{"formula": "VAl2BeO6", "sg": "Pna21, No. 33", "xc": "r2SCAN+U", "bulk modulus B0 [GPa]": 230}
{"formula": "Be7Ir2Ta3", "sg": "R-3m, No. 166", "xc": "DFT (PBE)", "bulk modulus B0 [GPa]": 180}
{"formula": "Mg2EuSb2", "sg": "P-3m1, No. 164", "xc": "r2SCAN+rVV10", "bulk modulus B0 [GPa]": 44}
{"formula": "ZrCsTe2", "sg": "P63/mmc, No. 194", "xc": "DFT (r2SCAN)", "bulk modulus B0 [GPa]": 31}
{"formula": "Ti3MoC2Se2", "sg": "P21/m", "xc": "DFT (PBE)", "bulk modulus B0 [GPa]": 165}
{"formula": "chalcopyrite NaPN2", "sg": "I-42d, No. 122", "xc": "DFT (r2SCAN)", "bulk modulus B0 [GPa]": 143}
{"formula": "TaLaBa2O6", "sg": "Cmc21, No. 36", "xc": "DFT (r2SCAN)", "bulk modulus B0 [GPa]": 63}
{"formula": "Cr3BC", "sg": "Cmcm, No. 63", "case": "nonmagnetic calculation", "xc": "DFT (r2SCAN)", "bulk modulus B0 [GPa]": 309}
{"formula": "Ti3Cr3Si2B", "sg": "P-62m", "xc": "DFT (r2SCAN)", "bulk modulus B0 [GPa]": 173}
{"formula": "V7O3", "sg": "C2/m, No. 12", "xc": "DFT (r2SCAN)", "bulk modulus B0 [GPa]": 177}
{"formula": "FeB2O4", "sg": "P-1, No. 2", "xc": "r2SCAN+U", "bulk modulus B0 [GPa]": 177}
{"formula": "Tl4Pb3Se5", "sg": "R-3m", "xc": "r2SCAN+rVV10", "bulk modulus B0 [GPa]": 30}
{"formula": "Be16Co6V", "sg": "Fd-3m, No. 227", "xc": "DFT (r2SCAN)", "bulk modulus B0 [GPa]": 143}
{"formula": "Be7B2Se10", "sg": "C2", "xc": "DFT (r2SCAN)", "bulk modulus B0 [GPa]": 79}
{"formula": "Na2Ti3O7", "sg": "P21/m", "xc": "r2SCAN+rVV10", "bulk modulus B0 [GPa]": 108}
{"formula": "La3SbO3", "sg": "C2/m, No. 12", "xc": "r2SCAN+rVV10", "bulk modulus B0 [GPa]": 88}
{"formula": "ReW3B2", "sg": "Fmm2, No. 42", "xc": "DFT (r2SCAN)", "bulk modulus B0 [GPa]": 361}
{"formula": "AlBe8Mo3", "sg": "R3m, No. 160", "xc": "DFT (r2SCAN)", "bulk modulus B0 [GPa]": 178}
{"formula": "YNO4", "sg": "I41/amd, No. 141", "xc": "DFT (r2SCAN)", "bulk modulus B0 [GPa]": 130}
{"formula": "B3AsO6", "sg": "C2", "xc": "DFT (r2SCAN)", "bulk modulus B0 [GPa]": 58}
{"formula": "C20Sb3O2F5", "sg": "P1", "xc": "r2SCAN+rVV10", "bulk modulus B0 [GPa]": 86}
{"formula": "LaIr3PtBe4", "sg": "I4mm", "xc": "DFT (r2SCAN)", "bulk modulus B0 [GPa]": 160}
{"formula": "ThLa2GeSe3", "sg": "Cc, No. 9", "xc": "r2SCAN+rVV10", "bulk modulus B0 [GPa]": 75}
{"formula": "CaO2", "sg": "Cmce, No. 64", "xc": "DFT (r2SCAN)", "bulk modulus B0 [GPa]": 96}
{"formula": "TlTaF6", "sg": "Fm-3m", "xc": "DFT (r2SCAN)", "bulk modulus B0 [GPa]": 15}
{"formula": "NiVP", "sg": "P4/nmm, No. 129", "xc": "DFT (r2SCAN)", "bulk modulus B0 [GPa]": 226}
{"formula": "ThSb2", "sg": "P4/nmm", "xc": "DFT (r2SCAN)", "bulk modulus B0 [GPa]": 77}
{"formula": "LiSrIrIn4", "sg": "P4/mmm", "xc": "DFT (r2SCAN)", "bulk modulus B0 [GPa]": 54}
{"formula": "HfYCaB6", "sg": "P6mm, No. 183", "xc": "DFT (r2SCAN)", "bulk modulus B0 [GPa]": 173}
{"formula": "Be5P4N10", "sg": "P-4, No. 81", "xc": "DFT (PBE)", "bulk modulus B0 [GPa]": 208}
{"formula": "α-Bi2O3", "sg": "P21/c, No. 14", "xc": "r2SCAN+rVV10", "bulk modulus B0 [GPa]": 68, "expt.": "bulk modulus = 85.4 GPa (alpha, monoclinic, powder, 300 K, high-pressure synchrotron XRD)"}
{"formula": "Cr5Si3B", "sg": "P63/mcm, No. 193", "case": "nonmagnetic calculation", "xc": "DFT (PBE)", "bulk modulus B0 [GPa]": 228}